Calculations on the K<sub>3</sub>Hg<sub>8</sub>In<sub>3</sub>(110) surface (Immm) with r2SCAN+rVV10 yield a vacuum work function of 2.6 eV. With OFR2, we obtain for Ta<sub>2</sub>N<sub>3</sub> (P2<sub>1</sub>/m) a crystal density of 13.49 g/cc and a DOS(E<sub>F</sub>) of 0.26 per eV per atom. With r2SCAN, we obtain for the ZrSnO<sub>4</sub>(111) surface (P2/c) a surface energy σ of 1.4 J m⁻². Calculations on wittichenite (BiCu<sub>3</sub>S<sub>3</sub>) with r2SCAN+rVV10 yield a crystal density of 6.32 g/cc, an energy above the lowest-energy combination of other phases of 15 meV atom⁻¹ and a crystal binding energy relative to isolated atoms of 3.73 eV per atom. Measurements on BiCu3S3 (P212121) find a density of 6.19 g/cm³ (wittichenite, synthetic). Calculations on LiPbI<sub>3</sub> (R-3) with r2SCAN+rVV10 yield a crystal density of 5.37 g/cc, an energy above the lowest-energy combination of other phases of 30 meV atom⁻¹ and a crystal binding energy relative to isolated atoms of 2.77 eV per atom. Calculations on the ThGe(100) surface (Fm-3m) with PBEsol yield a surface energy σ of 1.0 J m⁻². Calculations on ThHf5N6 (C2/m) with r2SCAN yield a magnetic moment of 0.0 μB/atom. Calculations on Sc8C3N (R-3m) with r2SCAN yield a magnetic moment of 0.0 μB/atom. With r2SCAN, we obtain for the Ti<sub>4</sub>CH<sub>3</sub>(0001) surface (R-3m) a r²SCAN ΔE<sub>ads</sub>(N) of -3.52 eV. Calculations on the Mg<sub>2</sub>NbN<sub>3</sub>(131) surface (C2/c) with r2SCAN yield a surface energy σ of 1.1 J m⁻². With r2SCAN, we obtain for the (101) surface of Sm2Ru5Ga9 (I4/mmm) a vacuum work function of 4.2 eV. With r2SCAN, we obtain for CdZn<sub>2</sub>Te<sub>3</sub> (Cc) a crystal density of 5.66 g/cc, an energy above the lowest-energy combination of other phases of 6 meV atom⁻¹ and a crystal binding energy relative to isolated atoms of 2.36 eV per atom. Calculations on Co6AlSi (P4/mmm) with r2SCAN yield a crystal density of 7.73 g/cc, an energy above the lowest-energy combination of other phases of 18 meV atom⁻¹, a crystal binding energy relative to isolated atoms of 4.82 eV per atom and a DOS(E<sub>F</sub>) of 0.41 per eV per atom. With a hydrogen-like model (on r2SCAN's band mass), we obtain for interstitial Li in SrAl2O4 (P21) (remark: a hydrogen-like estimate) a donor level below the CBM of 0.08 eV and a deepest defect transition level, from the nearer of the VBM and CBM of 0.08 eV. Calculations on the La<sub>2</sub>C<sub>2</sub>F(100) surface (C2/c) with r2SCAN yield a surface energy σ of 0.5 J m⁻². Calculations on CaZn<sub>2</sub>Sb<sub>2</sub> (P-3m1) with r2SCAN yield an E<sub>form</sub> of -0.6 eV per atom. With r2SCAN+rVV10, we obtain for orthorhombic Sr<sub>2</sub>Si an E<sub>form</sub> of -0.5 eV per atom. Measurements on Sr2Si (Pnma) find a formation enthalpy of -119.1 kJ/mol, or -0.4115 eV/atom (powder, 298 K, Knudsen effusion mass spectrometry and weight loss). With r2SCAN+D4, we obtain for rhombohedral Sb2Te3 (R-3m) a bulk modulus B<sub>0</sub> of 28 GPa. Experimentally, it has a bulk modulus of 40 GPa (equation of state with B' = 4.0). With r2SCAN, we obtain for the (100) surface of Zr6AuIn (Pm-3) a surface energy σ of 1.8 J m⁻². With DD-RSH-CAM with spin-orbit coupling, we obtain for lanarkite-type Pb<sub>2</sub>MoO<sub>5</sub> a calculated DD-RSH-CAM minimum direct gap minus fundamental gap of 0.37 eV. With r2SCAN, we obtain for RbAu3Se2 (P-3m1) a calculated band gap of 1.8 eV. Calculations on the (100) surface of Cs2AgBiF6 (Fm-3m) (against: InP) with HSE06, as a correction to r2SCAN+rVV10 (remark: about 1.3 eV more on a face of like energy) yield a HSE06 depth of the valence band maximum below the vacuum level of 5.09 eV and an E<sub>vac</sub> − E<sub>C</sub> (HSE06) of 0.79 eV. Calculations on Y<sub>4</sub>InS<sub>2</sub> (Cmcm) with r2SCAN yield a V/N of 25 A^3/atom. With rev-vdW-DF2, we obtain for YGaTe<sub>3</sub> (Cmc2<sub>1</sub>) an E<sub>form</sub> of -0.8 eV per atom.